Computed values

| compound | symmetry | case | expt. | theory | result |
|---|---|---|---|---|---|
| TlSe-type InGaSe2 | I4/mcm | started as I4cm | a = 8.051, c = 6.317 Å (X-ray diffraction) | r²SCAN | ρ 5.510 g/cm³; average nearest-neighbour interatomic distance 2.572 Å; unit-cell edge length a 8.232 Å; c-axis length 6.091 Å; min. NN distance for Ga 2.414 Å |
| MoTa3C4 | R-3m | - | - | r²SCAN | ρ 13.05 g/cm³; average nearest-neighbour interatomic distance 2.216 Å; unit-cell edge length a 3.143 Å; c-axis length 30.64 Å; mean bond length between the Ta site and its 6 nearest neighbours 2.222 Å |
| ZnHg5S4Te2 | P3m1 | - | - | GGA-PBEsol | ρ 7.366 g/cm³; average nearest-neighbour interatomic distance 2.555 Å; unit-cell edge length a 4.237 Å; c-axis length 21.05 Å; mean bond length between the Hg site and its 4 nearest neighbours 2.646 Å |
| PdFe7 | I4/mmm | - | - | r²SCAN | ρ 8.403 g/cm³; average nearest-neighbour interatomic distance 2.491 Å; unit-cell edge length a 4.105 Å; c-axis length 11.67 Å; mean bond length between the Pd site and its 8 nearest neighbours 2.549 Å |
| Al4PBiSb2 | I-42m | - | - | r²SCAN | ρ 4.455 g/cm³; average nearest-neighbour interatomic distance 2.590 Å; unit-cell edge length a 6.039 Å; c-axis length 24.18 Å; mean bond length between the Bi site and its 4 nearest neighbours 2.698 Å |
| SnNiRu2Si2 | P4/mmm | - | - | r²SCAN | ρ 8.970 g/cm³; average nearest-neighbour interatomic distance 2.538 Å; unit-cell edge length a 2.971 Å; c-axis length 9.140 Å; mean bond length between the Sn site and its 8 nearest neighbours 2.872 Å |
| Sn6Mn | Cmcm | - | - | r²SCAN | ρ 7.137 g/cm³; average nearest-neighbour interatomic distance 2.911 Å; unit-cell edge length a 9.008 Å; lattice parameter b 6.761 Å; c-axis length 11.72 Å; mean bond length between the Sn site and its 11 nearest neighbours 3.312 Å |
| MgPbS2 | Pmmn | - | - | r²SCAN | ρ 5.322 g/cm³; average nearest-neighbour interatomic distance 2.570 Å; unit-cell edge length a 3.990 Å; lattice parameter b 4.915 Å; c-axis length 9.407 Å; mean bond length between the Pb site and its 7 nearest neighbours 3.127 Å |
| Pt2Sn3Te10 | P-3m1 | - | - | r2SCAN+D3(BJ) | ρ 7.726 g/cm³; average nearest-neighbour interatomic distance 2.853 Å; unit-cell edge length a 4.101 Å; c-axis length 29.84 Å; mean bond length between the Te site and its 3 nearest neighbours 2.856 Å |
| AlScZnSeTe3 | P1 | - | - | GGA-PBEsol | ρ 4.728 g/cm³; average nearest-neighbour interatomic distance 2.540 Å; unit-cell edge length a 5.831 Å; lattice parameter b 5.883 Å; c-axis length 7.369 Å; mean bond length between the Sc site and its 4 nearest neighbours 2.729 Å |
| LiNCO | R3m | - | - | r²SCAN | ρ 1.888 g/cm³; average nearest-neighbour interatomic distance 1.431 Å; unit-cell edge length a 3.236 Å; c-axis length 14.25 Å; mean bond length between the Li site and its 6 nearest neighbours 2.210 Å |
| W3HfN4 | C2/m | - | - | r²SCAN | ρ 15.51 g/cm³; average nearest-neighbour interatomic distance 2.185 Å; unit-cell edge length a 12.60 Å; lattice parameter b 2.915 Å; c-axis length 4.980 Å; lattice angle β of the conventional cell 113.1 ° |
| Ga4In3Sb6As | Cm | - | - | r²SCAN | ρ 5.560 g/cm³; average nearest-neighbour interatomic distance 2.655 Å; unit-cell edge length a 19.25 Å; lattice parameter b 4.420 Å; c-axis length 10.82 Å; lattice angle β of the conventional cell 112.0 ° |
| C10H12As2O4 | P-1 | - | - | r2SCAN+D3(BJ) | ρ 1.914 g/cm³; average nearest-neighbour interatomic distance 1.234 Å; unit-cell edge length a 5.665 Å; lattice parameter b 6.582 Å; mean bond length between the As site and its 2 nearest neighbours 1.511 Å |
| NiPt2Cu3 | P3m1 | - | - | r²SCAN | ρ 13.64 g/cm³; average nearest-neighbour interatomic distance 2.579 Å; unit-cell edge length a 2.663 Å; c-axis length 12.67 Å; mean bond length between the Cu site and its 12 nearest neighbours 2.629 Å |
| VH4 | Cccm | - | - | rev-vdW-DF2 | ρ 3.336 g/cm³; average nearest-neighbour interatomic distance 1.697 Å; unit-cell edge length a 3.177 Å; lattice parameter b 5.563 Å; c-axis length 6.194 Å; mean bond length between the V site and its 4 nearest neighbours 1.730 Å |